DFT results

| Compound | Space group | Case | Functional | Result | experiment |
|---|---|---|---|---|---|
| W2CoB2 | Immm | no spin | r²SCAN | bulk modulus 359 GPa | - |
| RbMn4AsSe3 | Amm2 | transition: Néel | r2SCAN linear response, mean field | mean-field Néel temperature by linear response 1292 K | - |
| Lu$_{2}$MgSe$_{4}$ | Cmmm, #65 | - | HSE06 | computed least direct gap 1.01 eV | - |
| La$_{2}$WO$_{6}$ | I$\bar{4}$2m, #121 | - | HSE06 | computed band gap 5.7 eV | - |
| YPtAs | P$\bar{6}$2m, #189 | - | r²SCAN | net moment 0.0 μB per atom | - |
| AuNbI$_{6}$ | C2/m, #12 | - | r2SCAN+rVV10 | density 5.77 g/cm³; energy above competing phases 68 meV/atom; cohesive energy 2.75 eV/atom | - |
| β-K$_{2}$Te$_{2}$ | - | - | r2SCAN+rVV10 | volume 41 Å³ per atom | volume 42.70 Å³/atom (diffraction) |
| LaVO$_{4}$ | P3$_{1}$21, #152 | - | r²SCAN | density 3.97 g/cm³; energy above competing phases 68 meV/atom; cohesive energy 6.55 eV/atom | - |
| FrBaCl$_{3}$ | I4/mcm, #140 | start: PBE | G₀W₀@PBE | least direct gap by G0W0 from PBE 7.43 eV; excess of the least direct gap over the band gap by G0W0 from PBE 0.00 eV | - |
| Li2BeTiO4 | Pc | - | r²SCAN | volume 10 Å³ per atom | - |
| Ra2PdWO6 | Fm-3m | - | r²SCAN | net moment 0.0 μB per atom | - |
| cubic double perovskite Sr$_{2}$CaWO$_{6}$ | - | - | r²SCAN | energy of formation -3.0 eV per atom | - |